DFT (PBEsol) run on tetragonal TaNb₄Se₄ (I4/m) finished: E_form = -0.75 eV atom⁻¹
r2SCAN+SOC run on tetragonal MgZr₃Pd₁₂ (P4/mmm) finished: electronic DOS in a window of about ±0.4 eV centered on the Fermi energy = 0.346 states/eV per atom
DFT (PBEsol) run on orthorhombic Cu₂In (001) (Cmcm), slab thickness = 6.4 Å finished: work function = 4.46 eV
HISS+SOC run on Au2SnBi (Pmmn), (100) surface, 11.0 Å film (remark: doubtful: it includes the strain energy of another functional's geometry) finished: surface energy per unit area = 0.61 J/m^2
DFT (PBEsol) run on monoclinic Mn₂Ni₄Zn₃ (001) (C2/m), slab thickness = 7.4 Å finished: surface energy per unit area = 1.83 J/m^2
HSE12 run on tetragonal Ag₂InGaTe₄ (I4̄2m), neutral vacancy on the Te sublattice, supercell of 32 atoms finished: theoretical widest band gap in the vicinity of the Fermi level = 1.211 eV, theoretical energy gap between occupied and unoccupied states = 1.211 eV; vs experiment: AgGa0.5In0.5Te2 (alloy, I-42d): band gap = 1.14 eV (film, optical absorption)
EAM (force field) run on tetragonal Ag₅Cu₂ (110) (I4/mmm), slab thickness = 10.0 Å finished: surface energy per unit area = 1.10 J/m^2
DFT (r2SCAN) run on orthorhombic Ti₂V₃Al (Amm2) finished: V/N = 14.9 Å^3/atom
DFT (PBEsol) run on monoclinic PtNi₂Ag₃O₆ (C2/m), neutral Ni-on-Ag antisite (site 1 of 2), supercell of 36 atoms (remark: doubtful) finished: electronic DOS in a window of about ±0.4 eV centered on the Fermi energy = 0.360 states/eV per atom, spin polarization near the Fermi level = 74.54 %, net spin magnetic moment per cell = 7.975 μB, maximum site-projected spin moment = 1.107 μB
rVV10 run on monoclinic ZrSnS₂Se₂ (C2/m), 2D slab, number of layers: 3 finished: work function = 6.26 eV
r2SCAN+SOC run on cubic Ti₃Si (Pm3̄n), Nb incorporated on the Ti sublattice, 1 in every 24 substituted finished: ΔE_sub = 0.00 eV
DFT (r2SCAN) run on TiPdSi (Pnma) finished: lattice parameter along the a axis = 6.335 angstrom, b-axis lattice constant = 3.767 angstrom, c = 7.389 angstrom; vs experiment: a = 6.324, b = 3.779, c = 7.394 Å (quoted from experiment, on the paper's own axes)
hybrid DFT (HSE06) run on orthorhombic SnO₂ (001) (Pnma), slab thickness = 16.9 Å finished: average nearest-neighbor distance = 2.051 angstrom, height difference between the highest and lowest nuclei in the film = 16.51 angstrom, shortest interatomic distance = 1.947 angstrom
v2-sregTM run on orthorhombic BaYbLuNiO₅ (Imm2) (remark: 4f moments left out) finished: maximum site-projected spin moment = 1.602 μB
HISS run on tetragonal IrCoGa₂ (110) (P4/mmm), slab thickness = 8.3 Å (remark: doubtful: it includes the strain energy of another functional's geometry) finished: surface energy per unit area = 1.12 J/m^2
DFT (r2SCAN) run on hexagonal FeRhNi₆ (P6̄m2), neutral Fe-on-Ni antisite (site 2 of 2), 24-atom supercell, elemental reference states finished: E_form = -0.09 eV
r2SCAN+rVV10+SOC run on rhombohedral CuGePS (112̄0) (R3m), slab thickness = 7.5 Å (remark: doubtful: it includes the strain energy of another functional's geometry) finished: surface energy per unit area = 0.84 J/m^2
hybrid DFT (HSE06) run on tetragonal CrPt₆In (P4/mmm), neutral C interstitial, supercell of 32 atoms (remark: doubtful) finished: net spin magnetic moment per cell = 13.44 μB
DFT (r2SCAN) run on Ti4GaSiC2 (P-6m2), Hg substituting for Ga, 1 in 4 finished: electronic DOS in a window of about ±0.4 eV centered on the Fermi energy = 0.367 states/eV per atom
LDA (VWN) run on hexagonal NbV₂ (P6₃/mmc), Mo incorporated on the vanadium sublattice (6-fold site), 4.17% Mo substitution finished: electronic DOS in a window of about ±0.4 eV centered on the Fermi energy = 1.006 states/eV per atom
rVV10 run on La2GeI2 (R-3m), sheet, 1 layer finished: electron effective mass = 0.25 m_0
HISS run on cubic TaMn₂Si (110) (Fm3̄m), slab thickness = 4.1 Å finished: electronic DOS in a window of about ±0.2 eV centered on the Fermi energy = 0.305 states/eV per atom, spin polarization near the Fermi level = -19.44 %, maximum site-projected spin moment = 3.520 μB
DFT (r2SCAN) run on monoclinic Ba₂FeCu₃Ga₁₀ (Cm) (remark: doubtful: it includes the strain energy of another functional's geometry) finished: E_form = -0.25 eV atom⁻¹
MS1 run on Sc2Ni12P7 (P-6), Hf substituting for Sc (15-fold site), 1 in 4 (remark: doubtful: it includes the strain energy of another functional's geometry) finished: ΔE_sub = 0.53 eV